r2SCAN+rVV10 gives a neutral P interstitial in In7N2PAs4 (Imm2) (28-atom cell, from the pure elements) (remark: doubtful: it includes the strain energy of another functional's geometry) a formation energy of 0.42 eV.
r2SCAN gives lithium at the aluminum position (LiAl) in Ta3AlC2 MAX phase (substitution level 1/8) (remark: doubtful) a substitution energy of 1.51 eV.
rVV10 predicts that a nanosheet of ZrTi2Se6 (C2/m, #12) (number of layers: 2) has a calculated band gap of 0.00 eV.
HISS gives a (110)-oriented surface of Ba4Mg3Ag (P4/mmm, #123) (11.9 Å thick layer) (remark: doubtful: it includes the strain energy of another functional's geometry) a surface energy of 0.40 J/m2.
PET-OMAD-S (machine-learned potential) gives hafnium at the zirconium position (HfZr) in NaZr2AsTe2 (R-3m, #166) (substitution level 1/8) a substitution energy of 0.35 eV.
HSE06 predicts that Ba2GeBi2 (C2/m, #12) has a calculated gap between filled and empty levels of 0.000 eV.
r2SCAN gives Mg2In7 (P-31m, #162) a volume of 25.0 Å³/atom.
r2SCAN+D4 gives zinc at the indium position (ZnIn) (next to 1 As and 3 Sb) in InAl2As2Sb (P3m1, #156) (substitution level 1/8) a substitution energy of -0.52 eV.
HISS predicts that the (100) surface of YInV2O8 (I-4m2) (3.5 Å film) has an ionization potential of 8.95 eV.
HSE06 predicts that Nb4B2SnAs (P-6m2, #187) has a calculated band gap of 0.00 eV.
r2SCAN gives ZnAg4 (Immm, #71) a calculated band gap of 0.00 eV.
PBEsol predicts that aluminum at the zinc position (AlZn) in Cd2ZnS3 (P63mc, #186) (substitution level 1/6) has a substitution energy of 0.39 eV.
HSE06 predicts that CaF2 (Fm-3m, #225) has a volume of 13.7 Å³/atom. Experimentally, it has a volume of 13.59 Å³/atom (diffraction).
r2SCAN gives the (110) surface of VCo3Ga2 (P4/mmm) (3.8 Å film) (remark: doubtful) a mean distance to the nearest neighbour of 2.443 Å, a distance between the film's outermost nuclei of 2.307 Å and a shortest distance between two atoms of 2.375 Å.
BEEF-vdW predicts that a (110)-oriented surface of BaCaZnIn (F-43m, #216) (13.9 Å thick layer) (remark: doubtful: it includes the strain energy of another functional's geometry) has a surface energy of 0.53 J/m2.
AM05 predicts that a (100)-oriented surface of Na2HgSnSe4 (I-4, #82) (10.1 Å thick layer) has an ionization potential of 5.17 eV.
HSE06 predicts that zinc at the aluminum position (ZnAl) (12-fold site) in Ir5Al6 (C2/m, #12) (substitution level 1/18) (remark: doubtful: it includes the strain energy of another functional's geometry) has a substitution energy of 1.23 eV.
vdW-DF3-opt1 predicts that the (111) surface of L12 TaRh3 (Pm-3m) (8.9 Å film) has a calculated band gap of 0.00 eV.
PBEsol gives the (001) surface of Ra2PdO3 (Immm) (6.7 Å film) a density of states within about 0.2 eV of the Fermi level of 0.209 states/eV per atom.
r2SCAN predicts that silver at the palladium position (AgPd) in LaPd (Pnma, #62) (substitution level 1/16) has a density of states within about 0.4 eV of the Fermi level of 0.730 states/eV per atom.
PET-OMat-S (machine-learned potential) predicts that the (100) surface of BaPd2Sb2 (P4/nmm) (4.7 Å film) has a surface energy of 0.48 J/m2.
PBEsol gives a (11-20) surface slab of Pt2PdTe6 (~10 Å slab cut parallel to the {10-10} planes of the hexagonal parent structure) (remark: doubtful) a density of states within about 0.2 eV of the Fermi level of 0.363 states/eV per atom.
r2SCAN+rVV10 gives a nanosheet of P2WO8 (P-3m1, #164) (number of layers: 2) a mean distance to the nearest neighbour of 1.555 Å, a height between the outermost atoms of 12.12 Å and a mean spacing of the layers of 5.698 Å.
r2SCAN+D3(BJ) gives a (10-11)-oriented surface of AlB2-type YB2 (15.9 Å thick layer) a density of states within about 0.2 eV of the Fermi level of 0.287 states/eV per atom.